Calculated properties

ordered Ge₀.₅Si₀.₅O₂ in I4̄m2, on the lattice of SnSiO4 by SevenNet-0 (machine-learned potential) => lowest optical-branch frequency at the BZ center (negative for an imaginary mode) 68.76 cm^-1
Na₂InCrO₄ in C2/m, +1.5% biaxial strain in the (001) plane, other dimensions held by MACE-MPA-0 (machine-learned potential) => strain energy per atom 3.822 meV atom⁻¹, avg. in-plane stress (+ = tension) 3.301 GPa
Na₂H₂SbCl in Pm by LDA => calculated band gap 0.43 eV
In3P2As in Pmm2, +2% biaxial strain in the (001) plane by r²SCAN => first-shell As bond distance (max.) 2.648 angstrom, (001) out-of-plane strain -2.232 %
LaNiAl in Pnma by PBE => ΔEf -0.53 eV atom⁻¹
ScGaAl₂N₄ in P4̄2m, at 5 GPa by GW (G₀W₀@PBE) => calculated min. direct gap 4.752 eV
ordered W₀.₇₅Mo₀.₂₅S₂ in Pmm2 by PBE+D3(BJ) => calculated band gap 0.82 eV; vs lab value: W0.75Mo0.25S2 (alloy, P63/mmc): band gap 2.27 eV (1 layer, 300 K, scanning tunnelling spectroscopy)
GeY₃SbS₇ in P3m1 by rVV10 => ΔEf -1.49 eV atom⁻¹
Ni₆ZnO₈ in P1̄ by PBE+U => max. atomic spin moment ms 1.730 μ_B
La-123 (Ba₂LaCu₃O₇), +1.6% biaxial strain in the (001) plane, other dimensions held by r²SCAN (remark: doubtful) => density of states within about 0.4 eV of the Fermi energy 0.314 states/eV per atom
HfNbCN in R3m, -1.5% uniaxial strain along [0001], other dimensions held by RPBE => density of states within about 0.2 eV of the Fermi energy 0.341 states/eV per atom, average Fermi velocity 6.513 10⁵ m/s, strain energy per atom 3.923 meV atom⁻¹, uniaxial stress (tension positive) -7.105 GPa
2H delafossite CuGaO₂, +1% biaxial strain in the (0001) plane by RPBE => effective mass of electrons 0.46 m₀
AuSn₂Sb₂ in C222, -2.25% uniaxial strain along [100], other dimensions held by r²SCAN => mean nearest-neighbor separation 2.821 angstrom, shortest Sb–neighbor distance in the first coordination shell 2.820 angstrom, first-shell Sb bond distance (max.) 3.068 angstrom
Sr2NiGaF9 in P21 by PBE+U => volume 14.0 Å³/atom
KTiSe₂ in R3m by WC => density of states within about 0.2 eV of the Fermi energy 0.483 states/eV per atom, average Fermi velocity 2.129 10⁵ m/s, spin polarization ratio near the Fermi energy 39.10 %, max. atomic spin moment ms 0.689 μ_B
K2PbSnBr6 in P4/mmm by PET-OMat-S (machine-learned potential) => ΔEf -1.30 eV atom⁻¹
Cu₂ZnSnS₃Se in P1, +3.6% uniaxial strain along [010] by PET-MAD-S 1.6 (machine-learned potential) => volume 20.8 Å³/atom
CdPbO₂ in P4mm, at 3 GPa by rev-vdW-DF2 => directional harmonic mean hole mass ⟨1/mh*⟩⁻¹ 0.469 m₀
PdTe₂ in P3̄m1 by rVV10 => density of states within about 0.2 eV of the Fermi energy 0.518 states/eV per atom, average Fermi velocity 6.163 10⁵ m/s
Sr₂RuPbO₆ in P4/mmm by MACE-MPA-0 (machine-learned potential) => volume 14.3 Å³/atom
W₄AlC₃ in P6₃/mmc by MACE-MPA-0 (machine-learned potential) (remark: without LO-TO splitting) => maximum zone-center phonon frequency (no LO-TO splitting) 537 cm^-1
TiHf2O6 in C222 by PBEsol (remark: without LO-TO splitting) => maximum zone-center phonon frequency (no LO-TO splitting) 954 cm^-1
zincblende ZnO, -1.5% biaxial strain in the (111) plane by r²SCAN => strain energy per atom 4.273 meV atom⁻¹, avg. in-plane stress (+ = tension) -3.845 GPa
Li₂Sb₂O₃Te₃ in R3, -3% uniaxial strain along [0001] by PBEsol => volume 20.3 Å³/atom
ordered AlAs₀.₇₅P₀.₂₅ in P4̄3m by SCAN => effective mass of electrons 0.30 m₀
CuAgAl2Se4 in I-4, -1% biaxial strain in the (001) plane by MACE-MPA-0+D3(BJ) (machine-learned potential) => strain energy per atom 0.778 meV atom⁻¹, avg. in-plane stress (+ = tension) -0.566 GPa
NbIr in Pmma by r²SCAN => crystallographic density Dx 14.82 g/cm3, mean nearest-neighbor separation 2.763 angstrom, a-axis lattice constant 4.610 angstrom, unit-cell parameter b 2.829 angstrom, c-axis lattice parameter 4.898 angstrom, average distance from the Ir site to its 12 nearest neighbors 2.827 angstrom; vs lab value: NbIr (L1_0, P4/mmm): density 15.2 g/cm³
Sc2TaNbO8 in P1 by HSE06 => calculated band gap 4.55 eV
ScLaBiFeO₆ in R3, +2.4% biaxial strain in the (0001) plane, other dimensions held by mBJ => max. atomic spin moment ms 4.100 μ_B
NaNbS2 in P63/mmc, +1.5% biaxial strain in the (10-10) plane by PBE => calculated min. direct gap 1.257 eV
Si3C in R3m, -1.5% uniaxial strain along [1-100] by PBE => mean lateral strain ε_lat 0.245 %
Ti₃Ta₃Ru₄Cu₂ in P3̄m1 by r²SCAN => a-axis lattice constant 4.376 angstrom, c-axis lattice parameter 10.80 angstrom, crystallographic density Dx 11.29 g/cm3, mean nearest-neighbor separation 2.665 angstrom, shortest Ti–neighbor distance in the first coordination shell 2.651 angstrom, first-shell Ti bond distance (max.) 3.133 angstrom